Simulation summary

- W in Fd-3m: vdW-DF3-opt2 cell volume per atom 17 Å3/atom; vs expt.: W (Im-3m): volume 15.85 Å³/atom (298 K, diffraction)
- TiAlO3 in Pnma, No. 62, under uniaxial strain of +3% in the [010] direction: GGA-PBEsol cell volume per atom 9 Å3/atom
- Mg2HfZrN4 in P2/m, No. 10, (001)-plane biaxial strain: -1%: PET-OMAD-S+D3(BJ) (machine-learned potential) cell volume per atom 11 Å3/atom
- Rb2LiAlH6 in Fm-3m, No. 225: r²SCAN cell volume per atom 13 Å3/atom
- Ta7Ni in Im-3m, No. 229: PET-OMat-S (machine-learned potential) cell volume per atom 17 Å3/atom
- hexagonal WO3 in P6/mmm: AM05 cell volume per atom 15 Å3/atom; vs expt.: volume 14.99 Å³/atom (diffraction)
- TaPt2Ni in I4/mmm, No. 139: GGA-PBEsol cell volume per atom 14 Å3/atom
- Sn2GeSe6 in R-3, No. 148: optPBE-vdW cell volume per atom 27 Å3/atom
- SrCu4Sn in F-43m, No. 216: r²SCAN cell volume per atom 17 Å3/atom
- Hf2O in P-3m1, No. 164: HSE cell volume per atom 15 Å3/atom
- NbWGe2Si2 in C2/m, +1.6% biaxial strain in the (001) plane: GGA-PBEsol cell volume per atom 15 Å3/atom
- SrMnWO6 in P312: SevenNet-l3i5 (machine-learned potential) cell volume per atom 14 Å3/atom
- C6H10Cl4N4Sn in P-1, No. 2: HSE06+D3 cell volume per atom 14 Å3/atom
- Hf3ZrO8 in I-42m: PET-OMAD-S (machine-learned potential) cell volume per atom 11 Å3/atom
- MgPb4S5 in R-3m, No. 166, under uniaxial strain of -1% in the [11-20] direction: r²SCAN cell volume per atom 25 Å3/atom
- Ca2LaYGa4Si4 in C2/m: r²SCAN cell volume per atom 21 Å3/atom